First-principles data

* LiGaSeS [I212121]: DD-r2SCANH computed band gap 4.36 eV
* orthorhombic Cu₂S₂SiTe [Imm2, no. 44]: evGW0@r2SCAN computed band gap 1.17 eV
* triclinic Pb₃S₂Se₄Sn₃ [P1, no. 1]: PBE0 computed band gap 1.22 eV
* MoP [P-6m2]: HISS computed band gap 0.00 eV; vs measured: band gap = 0 eV (a metal, no gap)
* hexagonal HfZrB₄ (hafnium zirconium boride) [P6/mmm, no. 191]: HSE06 hybrid DFT computed band gap 0.00 eV
* monoclinic silver metaphosphate (AgPO₃) [C2/m, no. 12], on the lattice of AgAsO3: r2SCAN meta-GGA computed band gap 1.03 eV
* BeS [P4/nmm]: r2SCAN+D3(BJ) computed band gap 3.75 eV; vs measured: BeS (F-43m): band gap = 5.5 eV
* orthorhombic Ge₅Si₂Sn [Cmm2, no. 35], +1.5% biaxial strain in the (001) plane: HSE06 hybrid DFT computed band gap 0.35 eV
* SrLa2TiO6 [C2/m]: SCAN+rVV10 computed band gap 3.45 eV
* K2PbSe2O8 [R-3m], -1.6% biaxial strain in the (11-20) plane: TPSSh computed band gap 4.75 eV
* LiAg2Sc3O6 [C2/m]: DSH computed band gap 4.90 eV
* tetragonal SrMgSb (strontium magnesium antimonide) [I4/mmm, no. 139]: HSE06 hybrid DFT computed band gap 0.00 eV
* HgZn5Se6 [C222]: r2SCANh computed band gap 1.86 eV
* tetragonal AsCs₂F₅ [I4mm, no. 107]: QSGW computed band gap 8.77 eV
* tetragonal Ag-In-Sn compound AgIn₂Sn [P4mm, no. 99]: SCAN computed band gap 0.00 eV
* monoclinic Ge₃Se₄Sn [Pm, no. 6]: mTASK computed band gap 1.43 eV
* beta-beryllium oxide: evGW@r2SCAN computed band gap 11.05 eV; vs measured: BeO (wurtzite, P63mc): band gap = 10.6 eV
* orthorhombic Cd₃ZnTe₄ (cadmium zinc telluride) [Amm2, no. 38]: BEEF-vdW computed band gap 0.52 eV
* orthorhombic Ca₃SSrTe₃ [Amm2, no. 38]: HSE06 hybrid DFT computed band gap 2.28 eV
* KLaTi2O6 [C2/m], +2% uniaxial strain along [010]: DFT-LDA computed band gap 3.39 eV
* SrClI [Pnma]: optB88-vdW computed band gap 3.82 eV
* monoclinic N₂O₃Sc₄ [C2/m, no. 12]: DFT-LDA computed band gap 1.83 eV
* Pb2H2O2ClBr [P3m1]: SCAN0 computed band gap 4.96 eV
* orthorhombic InGaS₃ (indium gallium sulfide) [Cmc2₁, no. 36], +1.5% biaxial strain in the (010) plane: r2SCAN+rVV10 computed band gap 2.04 eV; vs measured: unstrained InGaS3 (P61): band gap = 2.73 eV (imaging spectroscopic ellipsometry)
* monoclinic K₂NaGaI₄ (potassium sodium gallium iodide) [P2/m, no. 10]: HSE03 computed band gap 3.65 eV
* tetragonal KLiNaS₄V [I4̄, no. 82], on the lattice of KNaLiVSe4: HSE06 hybrid DFT computed band gap 2.39 eV
* monoclinic Ag₄CsKRb₂S₄ [C2/m, no. 12], -1% biaxial strain in the (100) plane: evGW0@r2SCAN computed band gap 1.23 eV
* monoclinic BIn₂N₄Sc [C2/m, no. 12]: HSE06 hybrid DFT computed band gap 1.25 eV
* monoclinic MoRe₂S₅Se [Cm, no. 8]: HSE06+D3(BJ) computed band gap 0.73 eV
* monoclinic nitrosyl chloride (NOCl) [P2₁/c, no. 14], at 4 GPa: DFT-LDA computed band gap 1.43 eV
* trigonal AlGeSb [P3̄m1, no. 164], on the lattice of GaGeSb: HSE12s+SOC computed band gap 0.00 eV
* D022 Ga₃Nb, +1.6% uniaxial strain along [001]: HSEsol computed band gap 0.00 eV